Task: estimate the r2SCAN+U result for FeNiO$_4$Sn in Imma, orthorhombic.
Answer: mean Bader basin volume V$_{Bader}$ of Ni 8.8 Å^3, mean Bader basin volume V$_{Bader}$ of Fe 12.0 Å^3, mean Bader basin volume V$_{Bader}$ of Sn 9.9 Å^3 and mean Bader basin volume V$_{Bader}$ of O 12.7 Å^3

Task: estimate the r2SCAN result for Pd6PtGa2 in Fmmm.
Answer: elastic tensor component C$_{44}$ 74.1 GPa, elastic tensor component C$_{55}$ 29.8 GPa and elastic tensor component C$_{66}$ 90.7 GPa

Q: What does r2SCAN give for Au$_2$BaIn$_2$ in Pnma, orthorhombic?
A: The volume per atom is 26.2 Å³ per atom.
As measured, it has a volume of 25.51 Å³/atom (293 K, diffraction).

Task: estimate the r2SCAN result for Al$_3$Ge$_2$Sr$_3$Zn in P$\bar{6}$2m, hexagonal.
Answer: mean Bader effective charge Q$_B$ of Sr 1.29 e, mean Bader effective charge Q$_B$ of Zn -0.94 e, mean Bader effective charge Q$_B$ of Al 0.16 e and mean Bader effective charge Q$_B$ of Ge -1.71 e